Simulation summary

trigonal In$_2$PSb [P3m1] by PBE+D3(BJ) → density of states within about 0.2 eV of the Fermi level 0.052 states/eV per atom
Ti2MnOs [Fm-3m], at 6 GPa by GGA-PBE → density of states within about 0.2 eV of the Fermi level 0.647 states/eV per atom, mean Fermi velocity 4.412 10⁵ m/s, spin polarisation near the Fermi level -25.24 %, largest spin moment on one atom 0.638 μB
CsCl-type OsZr by GGA-PBE → density of states within about 0.2 eV of the Fermi level 0.199 states/eV per atom, mean Fermi velocity 9.132 10⁵ m/s
HfFe2 [Fd-3m], spins alternating (001) planes by GGA-PBEsol → density of states within about 0.2 eV of the Fermi level 1.469 states/eV per atom, largest spin moment on one atom 0.675 μB, energy relative to the ferromagnetic start 97.53 meV per Fe atom
β-cobalt, uniaxial [110] strain of -1.5% by r²SCAN → density of states within about 0.2 eV of the Fermi level 0.711 states/eV per atom, mean Fermi velocity 5.245 10⁵ m/s, spin polarisation near the Fermi level -67.03 %, largest spin moment on one atom 1.949 μB; vs experiment: Co (cubic close-packed (fcc), nanocrystalline, Fm-3m): ordered moment 1.8 μB (film, 21.6 nm, for Co, 300 K, SQUID magnetometry)
tetragonal SrNbO$_3$ by GGA-PBE → density of states within about 0.2 eV of the Fermi level 0.262 states/eV per atom
tetragonal La$_2$AlNiO$_6$ [P4/mmm], +1% biaxial (001) strain at constant perpendicular cell length by r²SCAN (remark: doubtful) → density of states within about 0.2 eV of the Fermi level 0.122 states/eV per atom, spin polarisation near the Fermi level -3.30 %, largest spin moment on one atom 0.611 μB
hexagonal TaReS$_2$Te$_2$ [P-6m2] by rev-vdW-DF2 → density of states within about 0.2 eV of the Fermi level 0.595 states/eV per atom